Simulation summary

CoAs (P63/mmc) | LDA | volume: 12.9 Å³/atom; vs measured: CoAs (Cmcm): volume = 13.43 Å³/atom (diffraction)
Rh5NiAl6 (Cmmm) | HSE12 | volume: 12.8 Å³/atom
intermetallic Fe₅CoNi (Cm) | PBEsol | volume: 11.1 Å³/atom
Mg₄ZrTaFe₂Rh₈ (I4/mmm) | PBEsol | volume: 14.6 Å³/atom
sodium tantalum vanadium sulfide Na₂TaVS₄ (P6̄2m) | PBEsol | volume: 16.7 Å³/atom
Al₄N₂AsSb (P3m1), at 10 GPa | PBEsol | volume: 14.5 Å³/atom
yttrium platinum telluride Y₄PtTe₃ (Cmmm) | r²SCAN | volume: 28.7 Å³/atom
rubidium thallium scandium sulfide RbTlSc₂S₄ (P6̄m2) | PBEsol | volume: 22.8 Å³/atom
Hf₂CSe MAX phase, +0.8% biaxial strain in the (0001) plane | PET-MAD-S 1.6 (machine-learned potential) | volume: 16.0 Å³/atom
In₂Al₃As₄Sb (Imm2) | MS1 | volume: 26.6 Å³/atom
In5SnBi2AsTe (P1) | r²SCAN | volume: 35.6 Å³/atom
zinc tin sulfide ZnSnS₃ (R3̄) | r²SCAN | volume: 22.1 Å³/atom
Ge₂SnO₄ (C2/m) | MACE-MPA-0 (machine-learned potential) | volume: 14.8 Å³/atom
ZrCoNi (Cmcm) | PBEsol | volume: 13.7 Å³/atom
CoGe2 (I4/mcm) | WC | volume: 13.8 Å³/atom
indium aluminum telluride InAlTe₂ (R3m) | r²SCAN | volume: 28.7 Å³/atom